We ran r2SCAN+rVV10 on Rb2MgTe2 (Ibam) and found that its V/N is 40.2 Å³/atom. When AlTi8Sb2 (C2/m, no. 12) is calculated with r²SCAN, the V/N is 18.1 Å³/atom. We ran r²SCAN on NpMnSr2S6 (P21/c, no. 14) and found that its V/N is 23.3 Å³/atom. When Cd2MgRb3Cl9 (P-3m1, no. 164) is calculated with r2SCAN+rVV10, the V/N is 26.6 Å³/atom. When Pd2ErSi (Pnma, no. 62) is calculated with r²SCAN, the V/N is 17.1 Å³/atom. When PbAcPuO6 (P-31c) is calculated with r2SCAN+U, the V/N is 16.7 Å³/atom. We ran r2SCAN+U on Mn2Na4O5 (Fddd, no. 70) and found that its V/N is 11.9 Å³/atom. In the lab, it shows a volume of 12.05 Å³/atom (diffraction). When InRhMg3 (Cmcm, no. 63) is calculated with r²SCAN, the V/N is 19.5 Å³/atom. We ran r2SCAN+rVV10 on PuIn2RbBr6 (P1, no. 1) and found that its V/N is 37.5 Å³/atom. We ran r²SCAN on CoScLuSi2 (C2/m, no. 12) and found that its V/N is 16.7 Å³/atom. We ran r2SCAN+rVV10 on NH4BAsO4F (Cc, no. 9) and found that its V/N is 9.2 Å³/atom. In experiments on it, the volume is 9.57 Å³/atom (293 K, diffraction). When InNi2Y2 (Cmmm, no. 65) is calculated with r²SCAN, the V/N is 20.3 Å³/atom.